Computed values

CsRbH2 (P4/mmm) / PET-OMat-S (machine-learned potential) / volume: 30.8 Å³/atom
Sr2Sc2CAs2 (P-6m2), V_Sc (q = 0) center (3-fold site), 28-site supercell / r²SCAN (remark: doubtful: the cell, or its vacuum, may be too small for this result) / mean outward shift of the defect site's first shell of neighbours: 1.048 Å / largest shift of a host atom: 2.121 Å
In2SiGeO7 (Cm) / GGA-PBE / density: 5.168 g/cm³ / mean distance to the nearest neighbour: 1.775 Å / lattice constant a: 6.721 Å / lattice constant b: 8.863 Å / lattice constant c: 4.889 Å / β of the conventional cell: 102.5 °
Mg2SSe (P-4m2), As substituting for Se, 1 in 8 / mBJ / net spin moment of the cell: 1 μB / largest spin moment on one atom: 0.369 μB
WHfTi2O8 (P2) / GGA-PBEsol / density: 6.583 g/cm³ / mean distance to the nearest neighbour: 1.960 Å / lattice constant a: 5.473 Å / lattice constant b: 5.479 Å / lattice constant c: 5.630 Å / β of the conventional cell: 118.9 °
Si3C5 (P-43m) / r²SCAN / volume: 9.2 Å³/atom
NaLiTaNbO6 (C2) / MACE-MPA-0 (machine-learned potential) / volume: 13.4 Å³/atom
Ti2MnCo (P4/mmm), (110) slab, t_film = 8.4 Å / r²SCAN (remark: doubtful) / net moment: 0.40 μB/atom
cubic ReO3, Ta_Re center, 1 of 8 replaced / GGA-PBEsol (remark: doubtful: it includes the strain energy of another functional's geometry) / substitution energy: -3.43 eV
Al3GaAs3Sb (Pm) / GGA-PBEsol (remark: doubtful) / mean electron mass: 0.12 m_e
L12 MgAg3 / GGA-PBEsol / energy of formation: -0.17 eV/atom
w-InN, (10-10) slab, t_film = 9.3 Å / HSE / electron affinity: 4.66 eV; vs expt.: InN (P63mc): electron affinity 5.8 eV (approximate value)
TaTe2 (P6_3/mmc), 2D form, 3-layer slab / GGA-PBE / work function: 5.00 eV
TaNb3CN3 (P4mm) / GGA-PBE / density of states within about 0.4 eV of the Fermi level: 0.408 states/eV per atom
ferroelectric LiTaO3 (R3c), (11-20) slab, t_film = 5.1 Å / HSE06@PBE / ionization energy: 7.51 eV
RuB2, slab model of the (100) surface, ca. 7 Å thick, outermost ruthenium exchanged for cobalt / GGA-PBEsol / mean distance to the nearest neighbour: 1.852 Å / height between the outermost atoms: 5.492 Å / distance from a replaced site to the nearest atom of the rest of the film: 1.963 Å
1T-HfS2, 2D form, 4-layer slab / revPBE / theoretical band gap: 1.18 eV; vs expt.: bulk HfS2 (1T, CdI2-type, P-3m1): band gap 1.99 eV (300 K, optical absorption)
EuLuV2Se8 (I-4m2) / GGA-PBEsol / volume: 27.0 Å³/atom
Ru2PAs (Pmn2_1), (100) slab, t_film = 8.0 Å / GGA-PBE / density of states within about 0.2 eV of the Fermi level: 0.642 states/eV per atom
δ-TiN, (110) slab, t_film = 9.0 Å / GGA-PBEsol / work function: 3.15 eV; vs expt.: TiN (Fm-3m): work function 4.5 eV
Cd2AsI (P3m1), 2D form, 3-layer slab / DFT-LDA (remark: doubtful) / work function: 4.55 eV
Pt4GeSi (Cmmm), V_Ge (q = 0) center, 24-site supercell / r²SCAN / density of states within about 0.4 eV of the Fermi level: 0.315 states/eV per atom
Al6PAs5 (Pm) / PET-MAD-S 1.6 (machine-learned potential) / volume: 22.5 Å³/atom
GaSc2N3 (P3m1), Ga_Sc (q = 0) center (site 2 of 4), 36-site supercell, all Δμ = 0 relative to the elemental phases / MACE-MPA-0 (machine-learned potential) / defect formation energy: 2.71 eV